Calculated properties

At the DFT (PBEsol) level, the (100) facet of SrAgIn2Sn [I4mm, tetragonal] (6.9 Å film) shows a surface energy of 0.7 J/m². According to PET-OMAD-S (machine-learned potential), YAg [R-3m] has a cell volume per atom of 23 Å³/atom. Measurements on YAg (Pm-3m) find a volume of 23.52 Å³/atom (diffraction). According to DFT (PBEsol), a H_O center (2-fold site) in palmierite-type strontium orthovanadate (1 in 16) has a net spin magnetic moment per cell of 1 μB and a maximum atom-resolved spin moment of 0.572 μB. At the EV93 level, a Hg_Au center (site 2 of 3) in Au5Cu6Zn [Immm, orthorhombic] (1 in 15) shows a near-Fermi-level density of states (DOS, window half-width ≈ 0.4 eV) of 0.295 states/eV per atom. At the r2SCAN+SOC level, the (001) surface of Zr4CuSe4S4 [F-43m] (15.6 Å film) shows a work function of 4.6 eV. At the PBEsol+DMFT level, a Vac_Pd^0 center in CaCoPdGe2 [I-4m2, tetragonal] (25-atom cell) shows a highest long-lived on-site d-electron moment in the paramagnetic (PM) phase of 0.533 μB and a largest instantaneous d-shell moment m_inst of 1.480 μB. According to MACE-MPA-0 (machine-learned potential), celestine (strontium sulfate) [Pnma, orthorhombic] has a cell volume per atom of 13 Å³/atom. When it is measured, the volume is 12.79 Å³/atom (diffraction). At the DFT (r2SCAN) level, the (10-10) facet of Y3NiZn2Al3 [P-62m, hexagonal] (12.0 Å film) (remark: doubtful: the k-mesh, or the interpolation on it, may be too coarse) shows a near-Fermi-level density of states (DOS, window half-width ≈ 0.2 eV) of 0.655 states/eV per atom.